Simulation summary

Calculations on CdSnO3 (space group C2/m) with MACE-MPA-0 (machine-learned potential) yield an arithmetic mean of the Voigt and Reuss shear moduli of 25.56 GPa, a VRH-averaged elastic modulus E of 70.37 GPa, a VRH Poisson's ratio of 0.376, an aggregate compressional wave velocity V_P of 4.490 km s⁻¹, an isotropic aggregate V_S of 1.999 km s⁻¹ and a Debye characteristic temperature from elastic data of 275.4 K. In experiments on CdSnO3 (perovskite structure, Pnma), the longitudinal speed of sound is 6.33 km/s (polycrystal) and the transverse speed of sound is 3.38 km/s (polycrystal). Calculations on aluminum niobate (space group I41/a) with SevenNet-l3i5 (machine-learned potential) yield an arithmetic mean of the Voigt and Reuss shear moduli of 39.31 GPa, a VRH-averaged elastic modulus E of 111.0 GPa, an elastic modulus C11 of 417.6 GPa, an elastic modulus C12 of 172.9 GPa, an elastic modulus C13 of 136.5 GPa and an elastic modulus C33 of 243.1 GPa. With PBE, we obtain for antiperovskite Sc3BIn (space group Pm-3m) (remark: doubtful: differences from other cells or methods may come from unequal k-meshes, smearings or other settings) an arithmetic mean of the Voigt and Reuss shear moduli of 54.52 GPa, a VRH-averaged elastic modulus E of 132.6 GPa, an elastic modulus C11 of 159.0 GPa, an elastic modulus C12 of 37.38 GPa, an elastic modulus C44 of 50.69 GPa and a VRH Poisson's ratio of 0.216. Calculations on ScGaY2N4 (space group P-42m) with PET-OMat-S (machine-learned potential) yield an arithmetic mean of the Voigt and Reuss shear moduli of 42.75 GPa, a VRH-averaged elastic modulus E of 114.8 GPa, an elastic modulus C11 of 167.5 GPa, an elastic modulus C12 of 104.5 GPa, an elastic modulus C13 of 101.2 GPa and an elastic modulus C33 of 151.3 GPa. Calculations on zinc telluride (space group F-43m) with LDA yield an arithmetic mean of the Voigt and Reuss shear moduli of 26.35 GPa, a VRH-averaged elastic modulus E of 68.31 GPa, an elastic modulus C11 of 78.48 GPa, an elastic modulus C12 of 44.50 GPa and an elastic modulus C44 of 35.37 GPa. When it is measured, the shear modulus is 23.5 GPa, the Young's modulus is 61.3 GPa (bulk sample, nanoindentation), the C11 is 71.5 GPa (cubic, single crystal, 298 K), the C12 is 40.8 GPa (zincblende, 298 K) and the C44 is 31.2 GPa (300 K). Calculations on MgCd2Te3 (space group P63mc) with AM05 yield an arithmetic mean of the Voigt and Reuss shear moduli of 12.10 GPa, a VRH-averaged elastic modulus E of 32.61 GPa, an elastic modulus C11 of 53.70 GPa, an elastic modulus C12 of 29.31 GPa and an elastic modulus C13 of 23.67 GPa. Calculations on ScInN2 (space group P4/mmm) with PBE yield an arithmetic mean of the Voigt and Reuss shear moduli of 111.7 GPa, a VRH-averaged elastic modulus E of 277.0 GPa, an elastic modulus C11 of 355.3 GPa, an elastic modulus C12 of 66.52 GPa and an elastic modulus C13 of 120.4 GPa. With SevenNet-0 (machine-learned potential), we obtain for VMnZnAl9 (space group P-6m2) an arithmetic mean of the Voigt and Reuss shear moduli of 18.26 GPa, a VRH-averaged elastic modulus E of 51.34 GPa, an elastic modulus C11 of 147.4 GPa, an elastic modulus C12 of 88.62 GPa, an elastic modulus C13 of 67.22 GPa and an elastic modulus C33 of 102.6 GPa. With PET-OMAD-S+D3(BJ) (machine-learned potential), we obtain for TiSn3S4Se4 (space group P3m1) an arithmetic mean of the Voigt and Reuss shear moduli of 25.52 GPa, a VRH-averaged elastic modulus E of 64.61 GPa, an elastic modulus C11 of 120.3 GPa, an elastic modulus C12 of 36.63 GPa, an elastic modulus C13 of 20.86 GPa and an elastic modulus C33 of 53.80 GPa. Calculations on LuTaO4 (space group Cmmm) with PBEsol yield an arithmetic mean of the Voigt and Reuss shear moduli of 87.74 GPa, a VRH-averaged elastic modulus E of 228.9 GPa, a VRH Poisson's ratio of 0.305, an aggregate compressional wave velocity V_P of 5.854 km s⁻¹ and an isotropic aggregate V_S of 3.103 km s⁻¹. Calculations on Cu7Ga (space group P2/m) with PET-OMAD-S (machine-learned potential) yield an arithmetic mean of the Voigt and Reuss shear moduli of 43.85 GPa and a VRH-averaged elastic modulus E of 119.1 GPa. Calculations on WHf4C5 (space group R-3m) with SevenNet-0 (machine-learned potential) yield an arithmetic mean of the Voigt and Reuss shear moduli of 122.5 GPa, a VRH-averaged elastic modulus E of 319.2 GPa, an elastic modulus C11 of 433.2 GPa, an elastic modulus C12 of 178.7 GPa, an elastic modulus C13 of 203.4 GPa and an elastic modulus C33 of 389.1 GPa. Calculations on ScSi3 (space group Pm-3m) (cell parameters taken from ScGa3) with PBE yield an arithmetic mean of the Voigt and Reuss shear moduli of 25.49 GPa, a VRH-averaged elastic modulus E of 66.37 GPa, an elastic modulus C11 of 79.77 GPa, an elastic modulus C12 of 43.89 GPa, an elastic modulus C44 of 32.25 GPa and a VRH Poisson's ratio of 0.302. Calculations on PbSnC2 (space group P-4m2) with PBEsol (remark: doubtful) yield an arithmetic mean of the Voigt and Reuss shear moduli of 72.01 GPa, a VRH-averaged elastic modulus E of 179.2 GPa, an elastic modulus C11 of 228.8 GPa, an elastic modulus C12 of 38.28 GPa, an elastic modulus C13 of 84.84 GPa and an elastic modulus C33 of 179.3 GPa. Calculations on Sn5Si3 (space group P3m1) with PET-OMAD-S (machine-learned potential) yield an arithmetic mean of the Voigt and Reuss shear moduli of 21.13 GPa, a VRH-averaged elastic modulus E of 55.58 GPa, an elastic modulus C11 of 76.31 GPa, an elastic modulus C12 of 36.55 GPa, an elastic modulus C13 of 31.93 GPa and an elastic modulus C33 of 100.0 GPa. With MACE-MPA-0 (machine-learned potential), we obtain for NaAuC2N2 (space group R-3) an arithmetic mean of the Voigt and Reuss shear moduli of 8.81 GPa, a VRH-averaged elastic modulus E of 23.77 GPa, an elastic modulus C11 of 31.74 GPa, an elastic modulus C12 of 13.52 GPa, an elastic modulus C13 of 25.08 GPa and an elastic modulus C33 of 76.18 GPa. With SevenNet-0 (machine-learned potential), we obtain for TaSi3C4 (space group P3m1) an arithmetic mean of the Voigt and Reuss shear moduli of 94.06 GPa, a VRH-averaged elastic modulus E of 244.1 GPa, an elastic modulus C11 of 335.3 GPa, an elastic modulus C12 of 131.9 GPa, an elastic modulus C13 of 121.8 GPa and an elastic modulus C33 of 389.2 GPa. With PET-MAD-S 1.6 (machine-learned potential), we obtain for marcasite FeTe2 (space group Pnnm) an arithmetic mean of the Voigt and Reuss shear moduli of 75.30 GPa, a VRH-averaged elastic modulus E of 177.9 GPa, a VRH Poisson's ratio of 0.181, an aggregate compressional wave velocity V_P of 4.880 km s⁻¹, an isotropic aggregate V_S of 3.044 km s⁻¹ and a Debye characteristic temperature from elastic data of 360.9 K. Calculations on NaCl-type tin selenide with PBEsol yield an arithmetic mean of the Voigt and Reuss shear moduli of 33.00 GPa, a VRH-averaged elastic modulus E of 82.91 GPa, an elastic modulus C44 of 19.13 GPa, an isotropic aggregate V_S of 2.298 km s⁻¹ and a Debye characteristic temperature from elastic data of 255.7 K. In the lab, SnSe (Pnma) shows a Young's modulus of 26.4 GPa (ultrasonic pulse echo), a transverse speed of sound of 1250 m/s, or 1.25 km/s (ultrasonic pulse echo) and a Debye temperature of 142 K (300 K, from elastic constants, derived from sound speeds along b, ultrasonic pulse-echo). In the lab, SnSe (α, Pnma) shows a shear modulus of 16 GPa. Calculations on CaSrNb2O6 (space group P4/mmm) with PBEsol yield an arithmetic mean of the Voigt and Reuss shear moduli of 77.70 GPa, a VRH-averaged elastic modulus E of 205.3 GPa, an elastic modulus C11 of 394.8 GPa, an elastic modulus C12 of 87.38 GPa, an elastic modulus C13 of 91.15 GPa and an elastic modulus C33 of 390.2 GPa. With MACE-MPA-0 (machine-learned potential), we obtain for BaAl2TiO6 (space group P4/mmm) an arithmetic mean of the Voigt and Reuss shear moduli of 81.09 GPa, a VRH-averaged elastic modulus E of 210.1 GPa, an elastic modulus C11 of 279.5 GPa, an elastic modulus C12 of 154.0 GPa, an elastic modulus C13 of 96.03 GPa and an elastic modulus C33 of 292.2 GPa. Calculations on Nd2ZnO4 (space group I4/mmm) with SevenNet-0 (machine-learned potential) yield an arithmetic mean of the Voigt and Reuss shear moduli of 50.18 GPa, a VRH-averaged elastic modulus E of 133.3 GPa, an elastic modulus C11 of 227.2 GPa, an elastic modulus C12 of 162.1 GPa, an elastic modulus C13 of 53.66 GPa and an elastic modulus C33 of 200.2 GPa. With Tersoff (force field), we obtain for diamond-cubic germanium an arithmetic mean of the Voigt and Reuss shear moduli of 57.92 GPa, a VRH-averaged elastic modulus E of 138.5 GPa, an elastic modulus C11 of 138.3 GPa, an elastic modulus C12 of 44.66 GPa, an elastic modulus C44 of 66.79 GPa and a VRH Poisson's ratio of 0.196. Experimentally, it has a shear modulus of 55.7 GPa (isotropic average), a Young's modulus of 131.6 GPa (isotropic aggregate from single-crystal data), a C11 of 128.5 GPa (single crystal, 298 K, adiabatic), a C12 of 48.3 GPa (single crystal, 298 K), a C44 of 67.1 GPa (at room temperature, by ultrasonic waves, on a single crystal) and a Poisson's ratio of 0.27 (298 K). Calculations on PbSi11 (space group Cm) with PET-MAD-S 1.6 (machine-learned potential) yield an arithmetic mean of the Voigt and Reuss shear moduli of 48.30 GPa, a VRH-averaged elastic modulus E of 120.1 GPa, a VRH Poisson's ratio of 0.244, an aggregate compressional wave velocity V_P of 6.556 km s⁻¹, an isotropic aggregate V_S of 3.817 km s⁻¹ and a Debye characteristic temperature from elastic data of 453.0 K.